Simulation summary

LiSbTi2O6 (R3)
functional: MACE-MPA-0 (machine-learned potential)
highest zone-centre vibration of the computed cell: 763.2 cm⁻¹

monoclinic zirconium(IV) oxide, (100)-oriented surface, 15.2 Å thick film
functional: DFT-r2SCAN
calculated band gap: 3.97 eV
lab value: bulk ZrO2 (P21/c): band gap = 5.5 eV

Ga3AlAs4 (P-4m2), Si incorporated on the Ga sublattice (site 2 of 2), +1% biaxial strain in the (001) plane, 1/12 doping
functional: DFT-PBEsol
substitution energy: 1.24 eV

zinc-blende gallium monophosphide, (110)-oriented surface, 9.6 Å thick film
functional: WC
surface energy: 0.87 J/m²
lab value: surface energy = 1.9 J/m² (zinc-blende, (110) face)

Ba2ZrTiO6 (P4mm), N incorporated on the O sublattice (next to 1 Ti), 1 in every 24 substituted
functional: HSE03
calculated widest gap near the Fermi level: 2.337 eV
calculated gap between filled and empty levels: 0.000 eV
net spin moment of the cell: 1 μB
largest spin moment on one atom: 0.625 μB
lab value: undoped Ba2ZrTiO6 (alloy, Pm-3m): band gap = 3.3 eV (diffuse reflectance)

W2MoSi6 (Fmmm), Zr substituting for W, 1 in 6
functional: DFT-PBE
lattice constant a: 4.586 Å
lattice constant b: 7.954 Å
lattice constant c: 13.76 Å
mean distance from the doped site to its 10 nearest neighbours: 2.690 Å
change in volume per atom: 2.197 %

TiTaSi4 (F222), Zr incorporated on the Ta sublattice, 25% Zr doping
functional: DFT-PBE
density of states within about 0.4 eV of the Fermi level: 0.262 states/eV per atom

WMo3Se2Te6 (P3m1), Bi incorporated on the Mo sublattice (site 1 of 3), 1 in every 9 substituted
functional: rVV10
remark: doubtful: the moment doesn't fit the electron count, so bands are partly filled on this k-mesh
net spin moment of the cell: 0.501 μB
largest spin moment on one atom: 0.187 μB